Simulation summary

PBE0@PBE run on cubic K2PtBr6 (Fm-3m), +1.2% shear strain between [110] and [001] finished: calculated smallest direct gap = 2.808 eV
HSE03 run on monoclinic ordered Sn₀.₂₅Ge₀.₇₅O (No. 6) finished: calculated smallest direct gap = 2.209 eV
PBE0 run on Ga6P4AsSb (Cm) finished: calculated smallest direct gap = 1.636 eV
GW (G₀W₀@PBE) run on tetragonal Ca1 O3 Zr1 (No. 99) finished: calculated smallest direct gap = 5.352 eV
GW (G₀W₀@PBE) run on hexagonal ordered W₀.₅Mo₀.₅Te₂ (No. 187), P = 4.5 GPa finished: calculated smallest direct gap = 1.171 eV
HSE06@PBE run on monoclinic ordered Ga₀.₂₅Al₀.₇₅N (No. 6) finished: calculated smallest direct gap = 4.901 eV [measured: Ga0.25Al0.75N (alloy, P63mc): band gap = 5.2 eV (film, doped, 295 K, photoluminescence)]
AM05 run on tetragonal B1 In1 P2 (No. 115) (remark: doubtful: the gap is so narrow that the bands may be crossed or inverted) finished: calculated smallest direct gap = 0.434 eV
DFT (PBEsol) run on tetragonal O6 Sn1 Sr2 Zr1 (No. 83), -1% (001) biaxial strain finished: calculated smallest direct gap = 4.006 eV
PW91 run on Sb2 Se1 Te2, nanosheet, biaxially strained in plane by +3% finished: calculated smallest direct gap = 0.962 eV
HSE06@PBE run on trigonal ordered In₀.₅Ga₀.₅N (No. 156), +1.5% (0001) biaxial strain finished: calculated smallest direct gap = 1.251 eV [measured: In0.5Ga0.5N (alloy, wurtzite, P63mc): band gap = 1.75 eV (film, 295 K, optical absorption)]
HSE06@PBE run on Si2GeO6 (C222), -1% biaxial strain in the (010) plane finished: calculated smallest direct gap = 6.735 eV
GW (G₀W₀@PBE) run on GaP (R-3m), at 4 GPa finished: calculated smallest direct gap = 1.890 eV [measured: GaP (F-43m) at ambient pressure: smallest direct gap = 2.77 eV (298 K, spectroscopic ellipsometry)]
HSE06 hybrid DFT run on tetragonal O4 Ta1 Y1 (No. 115), P = 4.5 GPa finished: calculated smallest direct gap = 4.344 eV [measured: O4 Ta1 Y1 (C2/c) at ambient pressure: band gap = 5.0 eV (transmittance)]
PBEsol+D3(BJ) run on hexagonal perovskite CsMgCl₃, +1% (0001) biaxial strain finished: calculated smallest direct gap = 5.384 eV [measured: unstrained CsMgCl3 (P63/mmc): band gap = 8.5 eV]
HSE06 hybrid DFT run on trigonal Ga4 S1 Se2 Te1 (No. 156), -1.5% (0001) biaxial strain finished: calculated smallest direct gap = 1.352 eV
HSE06 hybrid DFT run on trigonal ordered Sc₀.₂₅Al₀.₇₅N (No. 156) finished: calculated smallest direct gap = 4.305 eV
HSE06@PBE run on fluorite-type SiO2 (Fm-3m) finished: calculated smallest direct gap = 3.571 eV [measured: SiO2 (P42/mnm): optical gap = 8.75 eV (single crystal, 290 K, optical absorption threshold)]
HSE06+D3(BJ)-ATM run on orthorhombic Al1 B3 N4 (No. 44) finished: calculated smallest direct gap = 4.424 eV
PBE+D3(BJ) run on GaAlO3 (R3c), +0.8% uniaxial strain along [0001] finished: calculated smallest direct gap = 4.013 eV [measured: GaAlO3 (alloy, R-3c): band gap = 6.45 eV (film, XPS energy-loss onset)]
HSE06 hybrid DFT run on ordered SnS₀.₅Se₀.₅, nanosheet finished: calculated smallest direct gap = 1.359 eV
HSE06 hybrid DFT run on S4 Se2 W3, nanosheet, biaxially strained in plane by +4.5% finished: calculated smallest direct gap = 1.794 eV
DFT-LDA run on tetragonal Cu1 K1 N2 Ti1 (No. 115), biaxially strained by +1% in the (001) plane, cell otherwise fixed finished: calculated smallest direct gap = 1.201 eV
HSE06@PBE run on tetragonal O3 Pb1 Zr1 (No. 99), +1.5% (001) biaxial strain finished: calculated smallest direct gap = 3.543 eV
HSE06@PBE run on rhombohedral Bi1 F4 Na1 (No. 166) finished: calculated smallest direct gap = 6.008 eV